First-principles data

compound  symmetry  experiment  theory  result
Al1 Pd14 Zn1  P4/mmm  -  r²SCAN  average Bader volume of Pd 15.5 Å³; average Bader volume of Zn 10.9 Å³; average Bader volume of Al 6.7 Å³
Fr2 S4 Zn3  Ibam  -  r2SCAN+rVV10  formation energy -1.15 eV per atom
F4 Fr1 Sc1  Cmcm  -  r²SCAN  average Bader volume of Fr 39.5 Å³; average Bader volume of Sc 8.2 Å³; average Bader volume of F 16.8 Å³
Al1 Sc3 Zn2  Cmmm  -  r²SCAN  formation energy -0.43 eV per atom
Ag1 Ba1 Ge1 Ir1  P4/nmm  -  r²SCAN  atomic volume 24.9 Å3/atom
Cd1 Cl6 Li1 Y1  P-31c  -  r2SCAN+rVV10 shifted to the HSE06 gap  photon energy hν at the 1 per micron onset of direct absorption 5.82 eV; computed onset energy in excess of the band gap Eg 0.15 eV; photon energy hν at the 10 per micron onset of direct absorption 6.01 eV; linear absorption coefficient (direct transitions, 589 nm) 0.00 per μm; ideal PCE at 0.5 μm absorber thickness (direct transitions only) 0.0 %
cobalt metavanadate (CoV2O6)  C2/c  -  r2SCAN+U  Vzz(Co) 7.69 ×10²¹ V/m²; cobalt electric field gradient (EFG) asymmetry parameter 0.83; magnitude of the Co quadrupole coupling constant 78.1 MHz; Co NQR frequency ν_NQR (highest line) 15.5 MHz; Vzz(V) -3.84 ×10²¹ V/m²; vanadium electric field gradient (EFG) asymmetry parameter 0.31
Mg3TiPt4  P4/mmm  -  r²SCAN  Re εr at 633 nm wavelength -8.6; imaginary dielectric function ε2(633 nm) 17
RuRh6Ga  P4/mmm  -  r²SCAN  average Bader volume of Ru 13.3 Å³; average Bader volume of Rh 14.2 Å³; average Bader volume of Ga 11.0 Å³
Al1 Hg1 In1 Te4  I-4  -  r2SCAN+rVV10  electron occupation of the 5d subshell per mercury atom 10; occupied Hg 5d band centre relative to the VBM -6.73 eV; electron occupation of the 5s subshell per indium atom 1.1; occupied In 5s band centre relative to the VBM -5.87 eV; electron occupation of the 5p subshell per indium atom 1.8; electron occupation of the 3p subshell per aluminum atom 1.9
Nb1 Ni1 O4  P2/c  -  r2SCAN+U  b-axis hole mass mh,b 2.1 m0; hole effective mass along a direction 8° from [10−1] 2.3 m0; hole effective mass along a direction 2° from [101] 3.2 m0
DyCo(CN)6·4H2O  Cmcm  volume 12.08 Å³/atom (300 K, diffraction)  r2SCAN+rVV10  atomic volume 11.6 Å3/atom
Bi1 Rb1 S3 Sn1  P2_1/m  -  r2SCAN+rVV10  formation energy -0.76 eV per atom
Ca3Mn2Si3O12  I41/a  -  r2SCAN+U  effective hole mass parallel to the ab plane 31 m0; hole effective mass along [001] 49 m0
Cu4 Sc2 Si4 Zr1  Immm  -  r²SCAN  shear modulus 93.8 GPa; Young modulus 230 GPa; Poisson's ratio 0.22; theoretical density 5.58 g/cm³; bulk modulus of elasticity 138 GPa; Ranganathan–Ostoja-Starzewski anisotropy index 0.10
Ga1 N1 Nb2  P6_3/mmc  -  r²SCAN  bare intraband plasma frequency ħω_p 3.12 eV; minimum unscreened ħω_p over polarizations 2.76 eV; energy of the lowest-lying plasmon 17.00 eV; percentage of solar radiation absorbed by an opaque slab 45 %; visible light transmittance of a 10 nm film 14 %; hyperbolic bandwidth 0.00 eV